We ran DFT-PBEsol on a (10-10) thin film of YAuSn (~8 Å thick, outermost Sn replaced by Ge) and found that its E<sub>vac</sub> − E<sub>F</sub> is 4.49 eV.
When the (110) surface of MgTe (space group F-43m) (11.5 Å film) is calculated with HSE06@PBE, the conduction band minimum below the vacuum level is 3.06 eV.
When WC-type tungsten mononitride(11-20) surface (7.1 Å thick film) is calculated with rev-vdW-DF2, the electronic density of states near the Fermi level (within about 0.2 eV) is 0.629 states/eV per atom.
When rocksalt magnesium sulphide is calculated with DFT (r2SCAN) (remark: doubtful: it includes the strain energy of another functional's geometry), the ΔH<sub>f</sub> is -1.68 eV/atom. Experimentally, MgS (Fm-3m) has a formation enthalpy of -351 kJ/mol (rock-salt, 298 K).
We ran RPBE on orthorhombic Cs<sub>2</sub>SnBr<sub>2</sub>I<sub>4</sub>(110) surface (space group Imm2) (20.6 Å thick film) and found that its theoretical lowest direct bandgap is 0.624 eV. Measurements on Cs2SnBr2I4 (alloy, Fm-3m) find an optical gap of 1.4 eV (film, UV-vis-NIR absorption edge).
We ran DFT-PBE on tetragonal PrSbTe(100) surface (space group P4/nmm) (4.4 Å thick film) and found that its E<sub>vac</sub> − E<sub>F</sub> is 4.88 eV.
When orthorhombic Zn<sub>2</sub>SeS(100) surface (space group Pmn2<sub>1</sub>) (3.9 Å thick film) is calculated with PBE+U, the valence band maximum below the vacuum level is 6.28 eV.
We ran DFT-PBEsol on Si substituting for P (site 5 of 6) in In2GaP3 (space group P3m1) (16.7% Si) (remark: doubtful) and found that its M<sub>tot</sub> per cell is 0.097 μ_B and its largest atomic spin magnetic moment is 0.029 μ_B.
When a neutral hafnium vacancy defect in trigonal HfZrS<sub>4</sub> (space group P-3m1) (simulation box of 36 atoms) is calculated with DFT-PBE (remark: doubtful: the moment doesn't fit the electron count, so bands are partly filled on this k-mesh), the M<sub>tot</sub> per cell is 2.261 μ_B and the largest atomic spin magnetic moment is 0.397 μ_B.
When monoclinic Mg<sub>2</sub>SiGeO<sub>6</sub> (space group Cm) is calculated with DFT-PBEsol, the cell volume per atom is 10.5 Å3/atom.
We ran DFT (LDA) on orthorhombic Sn<sub>3</sub>Se<sub>2</sub>Te (space group Immm) (remark: doubtful: it includes the strain energy of another functional's geometry) and found that its ΔH<sub>f</sub> is -0.35 eV/atom.
When a neutral vanadium interstitial in tetragonal Zr<sub>2</sub>V<sub>2</sub>GeSi (space group P4mm) (simulation box of 24 atoms) is calculated with DFT-PBEsol, the electronic density of states near the Fermi level (within about 0.4 eV) is 0.572 states/eV per atom.
We ran DFT (r2SCAN) on CaF2-type cobalt disilicide(111) surface (15.3 Å thick film) and found that its electronic density of states near the Fermi level (within about 0.2 eV) is 0.448 states/eV per atom.
When the (11-20) surface of HfTiN2 (space group P-6m2) (7.6 Å film) is calculated with DFT-PBEsol, the electronic density of states near the Fermi level (within about 0.2 eV) is 0.612 states/eV per atom.
When a zinc-for-tin substitution in hexagonal Cu<sub>3</sub>Sn (space group P6<sub>3</sub>/mmc) (substitution level 1/6) is calculated with DFT-PBEsol, the substitutional energy is 0.02 eV.
We ran PET-OMat-S (machine-learned potential) on orthorhombic Pb3 S1 Se1 Te1 (space group Imm2, orthorhombic) and found that its softest optical mode frequency at q = 0 (negative if unstable) is -60.52 cm-1.
When cubic TaCo<sub>2</sub>Ag(110) surface (space group Fm-3m) (6.4 Å thick film) is calculated with DFT-PBE, the E<sub>vac</sub> − E<sub>F</sub> is 4.70 eV.
We ran rigid-ion Morse (force field) on GeO2 (space group P6422) and found that its cell volume per atom is 17.1 Å3/atom. As measured, GeO2 (P42/mnm) has a volume of 9.23 Å³/atom (diffraction).
When rhombohedral scandium aluminate (ScAlO<sub>3</sub>) (space group R3c) is calculated with DFT-PBEsol, the C13 is 99.29 GPa, the C33 is 254.4 GPa, the C44 is 103.8 GPa and the Poisson's ratio from the Hill-averaged bulk and shear moduli is 0.270.
We ran DFT (r2SCAN) on orthorhombic PtCuO<sub>2</sub>(110) surface (space group Pmna) (6.6 Å thick film) (remark: doubtful: it includes the strain energy of another functional's geometry) and found that its specific surface energy is 1.46 J m⁻².
We ran DFT-PBE on AuCu3-type YIn<sub>3</sub>(111) surface (5.4 Å thick film) and found that its mean distance to the closest neighbouring atom is 3.065 Å, its film thickness measured between the outermost atomic centers is 2.931 Å and its minimum interatomic distance is 3.043 Å.
We ran PBE+D3(BJ) on a freestanding sheet of hexagonal indium monosulfide (InS) (space group P6<sub>3</sub>/mmc) (3L) and found that its energy of cleavage is 0.30 J m⁻².
We ran DFT-PBE on the (100) facet of orthorhombic cobalt monoboride (CoB) (space group Pnma) (7.7 Å thick film) and found that its E<sub>vac</sub> − E<sub>F</sub> is 4.32 eV.
When monoclinic HfPt<sub>2</sub>SSe<sub>5</sub> (space group Cm) is calculated with PBE+D3(BJ), the cell volume per atom is 21.4 Å3/atom.